First-principles data

V₃Ti₂HfN₆ (C2/m) by PET-OMAD-S (machine-learned potential) => Hill-averaged shear modulus G_H 145.8 GPa, isotropic Young's modulus in the Voigt–Reuss–Hill (VRH) scheme 371.9 GPa, polycrystalline Poisson's ratio ν (Hill average) 0.275, longitudinal wave velocity of the polycrystalline aggregate 7.837 km s⁻¹, polycrystalline shear wave velocity 4.363 km s⁻¹, Debye temperature Θ_D from the average sound velocity 689.4 K
AlGaN2 (P3m1) by MACE-MPA-0 (machine-learned potential) => Hill-averaged shear modulus G_H 105.4 GPa, isotropic Young's modulus in the Voigt–Reuss–Hill (VRH) scheme 261.8 GPa, stiffness matrix element C11 322.2 GPa, stiffness matrix element C12 114.0 GPa, stiffness matrix element C13 70.44 GPa, stiffness matrix element C33 366.3 GPa
NbTaTiC₃ (Pm) by SevenNet-l3i5 (machine-learned potential) => Hill-averaged shear modulus G_H 179.9 GPa, isotropic Young's modulus in the Voigt–Reuss–Hill (VRH) scheme 448.0 GPa, polycrystalline Poisson's ratio ν (Hill average) 0.245, longitudinal wave velocity of the polycrystalline aggregate 7.687 km s⁻¹, polycrystalline shear wave velocity 4.466 km s⁻¹, Debye temperature Θ_D from the average sound velocity 663.8 K
Ga2AlAs3 (Cm) by MACE-MPA-0 (machine-learned potential) => Hill-averaged shear modulus G_H 33.94 GPa, isotropic Young's modulus in the Voigt–Reuss–Hill (VRH) scheme 87.81 GPa
Ru₃VHf₂Si₃ (Amm2) by SevenNet-0 (machine-learned potential) => Hill-averaged shear modulus G_H 45.91 GPa, isotropic Young's modulus in the Voigt–Reuss–Hill (VRH) scheme 127.9 GPa
barium titanate (BaTiO₃) (Pm3̄m), on the lattice of BaTaO3 by GGA-PBEsol => Hill-averaged shear modulus G_H 92.31 GPa, isotropic Young's modulus in the Voigt–Reuss–Hill (VRH) scheme 222.6 GPa, stiffness matrix element C11 222.2 GPa, stiffness matrix element C12 77.89 GPa, stiffness matrix element C44 108.8 GPa; vs measured: unstrained BaTiO3 (P4mm): shear modulus = 38 GPa (ceramic, 298 K, about 99% dense, ultrasonic); unstrained BaTiO3 (cubic, Pm-3m): Young's modulus = 120 GPa (ceramic, above Tc), C11 = 214 GPa, C12 = 140 GPa, C44 = 108 GPa (single crystal, paraelectric phase)
zinc-blende InP (F-43m) by PET-OMat-S (machine-learned potential) => Hill-averaged shear modulus G_H 30.76 GPa, isotropic Young's modulus in the Voigt–Reuss–Hill (VRH) scheme 78.45 GPa, stiffness matrix element C11 84.81 GPa, stiffness matrix element C12 44.83 GPa, stiffness matrix element C44 41.07 GPa, polycrystalline Poisson's ratio ν (Hill average) 0.275; vs measured: shear modulus = 34 GPa, Young's modulus = 89 GPa, C11 = 102.2 GPa (single crystal, 298 K), C12 = 57.6 GPa (cubic ZnS structure), C44 = 45.6 GPa (zincblende, 300 K), Poisson's ratio = 0.36
Zr₃Mg (Pm3̄m) by EAM (force field) => Hill-averaged shear modulus G_H 32.82 GPa, isotropic Young's modulus in the Voigt–Reuss–Hill (VRH) scheme 89.28 GPa, stiffness matrix element C11 127.5 GPa, stiffness matrix element C12 95.92 GPa, stiffness matrix element C44 53.28 GPa, polycrystalline Poisson's ratio ν (Hill average) 0.360
TaTiScO₆ (P4₂nm) by MACE-MPA-0+D3(BJ) (machine-learned potential) => Hill-averaged shear modulus G_H 95.20 GPa, isotropic Young's modulus in the Voigt–Reuss–Hill (VRH) scheme 247.6 GPa, stiffness matrix element C11 258.8 GPa, stiffness matrix element C12 188.2 GPa, stiffness matrix element C13 138.2 GPa, stiffness matrix element C33 437.0 GPa
SnRbCsBr₆ (F4̄3m), on the lattice of CsRbSnI6 by optB88-vdW => Hill-averaged shear modulus G_H 2.74 GPa, isotropic Young's modulus in the Voigt–Reuss–Hill (VRH) scheme 6.17 GPa, stiffness matrix element C11 6.24 GPa, stiffness matrix element C12 0.98 GPa, stiffness matrix element C44 2.82 GPa
ordered WS₁.₅Se₀.₅ (P3m1) by GFN1-xTB (tight binding) => Hill-averaged shear modulus G_H 38.48 GPa, isotropic Young's modulus in the Voigt–Reuss–Hill (VRH) scheme 95.55 GPa, stiffness matrix element C11 200.2 GPa, stiffness matrix element C12 34.10 GPa, stiffness matrix element C13 13.95 GPa
zinc-blende ZnSe (F-43m) by LDA => Hill-averaged shear modulus G_H 31.22 GPa, isotropic Young's modulus in the Voigt–Reuss–Hill (VRH) scheme 81.81 GPa, stiffness matrix element C11 97.47 GPa, stiffness matrix element C12 58.90 GPa, stiffness matrix element C44 43.13 GPa; vs measured: shear modulus = 29.1 GPa, Young's modulus = 67.2 GPa (polycrystal, 298 K, chemical vapour deposited), C11 = 89.5 GPa (zinc blende), C12 = 48.8 GPa (cubic, 293 K), C44 = 39.6 GPa (single crystal, 298 K)
ordered GaP₀.₅As₀.₅ (P4̄m2), on the lattice of Al2PAs by PBE+D4 => Hill-averaged shear modulus G_H 47.63 GPa, isotropic Young's modulus in the Voigt–Reuss–Hill (VRH) scheme 118.1 GPa, stiffness matrix element C11 148.4 GPa, stiffness matrix element C12 25.12 GPa, stiffness matrix element C13 53.75 GPa
Ag4GaAl7 (R3m) by MACE-MPA-0 (machine-learned potential) => Hill-averaged shear modulus G_H 17.38 GPa, isotropic Young's modulus in the Voigt–Reuss–Hill (VRH) scheme 48.20 GPa, stiffness matrix element C11 102.5 GPa, stiffness matrix element C12 58.09 GPa, stiffness matrix element C13 52.19 GPa, stiffness matrix element C33 107.9 GPa
rutile-type nickel fluoride by SevenNet-l3i5 (machine-learned potential) => Hill-averaged shear modulus G_H 40.04 GPa, isotropic Young's modulus in the Voigt–Reuss–Hill (VRH) scheme 107.9 GPa, polycrystalline Poisson's ratio ν (Hill average) 0.347, longitudinal wave velocity of the polycrystalline aggregate 6.066 km s⁻¹, polycrystalline shear wave velocity 2.932 km s⁻¹, Debye temperature Θ_D from the average sound velocity 434.8 K; vs measured: shear modulus = 45.9 GPa, Poisson's ratio = 0.331 (rutile, 300 K, Hill average from single-crystal elastic constants, ultrasonic pulse), longitudinal speed of sound = 6.147 km/s (rutile, 300 K, isotropic Hill average from single-crystal elastic constants, ultrasonic pulse), transverse speed of sound = 3.088 km/s (rutile, 300 K, isotropic Hill average from single-crystal elastic constants, ultrasonic pulse), Debye temperature = 461.9 K (rutile, 300 K, from elastic constants, from Hill average sound velocities at room temperature, ultrasonic pulse)
Co2Ni3Al5 (Cmmm) by PET-OMat-S (machine-learned potential) => Hill-averaged shear modulus G_H 73.74 GPa, isotropic Young's modulus in the Voigt–Reuss–Hill (VRH) scheme 192.3 GPa
MgCdZnO3 (Imm2) by MACE-MPA-0 (machine-learned potential) => Hill-averaged shear modulus G_H 31.25 GPa, isotropic Young's modulus in the Voigt–Reuss–Hill (VRH) scheme 85.27 GPa, polycrystalline Poisson's ratio ν (Hill average) 0.364, longitudinal wave velocity of the polycrystalline aggregate 5.388 km s⁻¹, polycrystalline shear wave velocity 2.488 km s⁻¹, Debye temperature Θ_D from the average sound velocity 348.6 K
Pb₂Si (Imm2) by PET-OMAD-S (machine-learned potential) => Hill-averaged shear modulus G_H 13.36 GPa, isotropic Young's modulus in the Voigt–Reuss–Hill (VRH) scheme 35.80 GPa, polycrystalline Poisson's ratio ν (Hill average) 0.340, longitudinal wave velocity of the polycrystalline aggregate 2.732 km s⁻¹, polycrystalline shear wave velocity 1.345 km s⁻¹, Debye temperature Θ_D from the average sound velocity 139.9 K
Al₅N₃As₂ (I4̄m2) by PET-OMat-S (machine-learned potential) => Hill-averaged shear modulus G_H 49.56 GPa, isotropic Young's modulus in the Voigt–Reuss–Hill (VRH) scheme 130.6 GPa, stiffness matrix element C11 167.5 GPa, stiffness matrix element C12 89.19 GPa, stiffness matrix element C13 102.0 GPa, stiffness matrix element C33 149.9 GPa
Al₅Cu₄Au (C2/m) by PET-OMat-S (machine-learned potential) => Hill-averaged shear modulus G_H 54.86 GPa, isotropic Young's modulus in the Voigt–Reuss–Hill (VRH) scheme 141.1 GPa
Ga6PAs2Sb3 (Pm), on the lattice of In6PAs2Sb3 by PET-MAD-S 1.6 (machine-learned potential) => Hill-averaged shear modulus G_H 26.81 GPa, isotropic Young's modulus in the Voigt–Reuss–Hill (VRH) scheme 58.34 GPa
Sn₂LaKO₆ (Cmmm), on the lattice of KLaTi2O6 by MACE-MPA-0 (machine-learned potential) => Hill-averaged shear modulus G_H 107.5 GPa, isotropic Young's modulus in the Voigt–Reuss–Hill (VRH) scheme 284.6 GPa, polycrystalline Poisson's ratio ν (Hill average) 0.324, longitudinal wave velocity of the polycrystalline aggregate 7.710 km s⁻¹, polycrystalline shear wave velocity 3.932 km s⁻¹, Debye temperature Θ_D from the average sound velocity 569.5 K
Cu₂AgNi₃Ge₂ (Pmm2) by PET-OMat-S (machine-learned potential) => Hill-averaged shear modulus G_H 28.49 GPa, isotropic Young's modulus in the Voigt–Reuss–Hill (VRH) scheme 79.73 GPa
CdZnTe2 (I-42d) by bond-order (force field) => Hill-averaged shear modulus G_H 20.36 GPa, isotropic Young's modulus in the Voigt–Reuss–Hill (VRH) scheme 53.07 GPa, relative energy E_rel (reference: P3m1 structure) -15.12 meV atom⁻¹, polycrystalline Poisson's ratio ν (Hill average) 0.303, longitudinal wave velocity of the polycrystalline aggregate 3.499 km s⁻¹, polycrystalline shear wave velocity 1.859 km s⁻¹